First-principles data

Ge3O5 [No. 14] by r2SCAN -> mass per unit volume 5.62 g/cm3, energy relative to competing phases 30 meV per atom, cohesive energy E_c 4.90 eV/atom
Ti3B [I4/mmm] by r2SCAN -> calculated energy band gap 0.0 eV
MoCoPt2 [No. 51] by r2SCAN (remark: the magnetic order is undecided) -> maximum atomic magnetic moment μ_max 2.10 μ_B, μ_0M_s 0.00 T, Fermi-level spin polarization magnitude 0.00 %, energy of the lowest non-ferromagnetic order relative to the ferromagnetic state -1 meV per magnetic atom
GdLuY2RuBr5 [No. 1] by r2SCAN -> calculated energy band gap 0.0 eV
MgPtAl [P63/mmc] by r2SCAN -> net magnetization 0.0 Bohr magnetons per atom
Mn4SiO10 [No. 113] by r2SCAN+U -> net magnetization 0.0 Bohr magnetons per atom
V2Fe3RuBeSi (100) surface [No. 25], spin polarization neglected by r2SCAN -> surface energy per unit area 3.2 J m-2
Mn2SiO4 olivine by r2SCAN -> average volume per atom 12 Å³/atom; vs experiment: volume 11.62 Å³/atom (diffraction)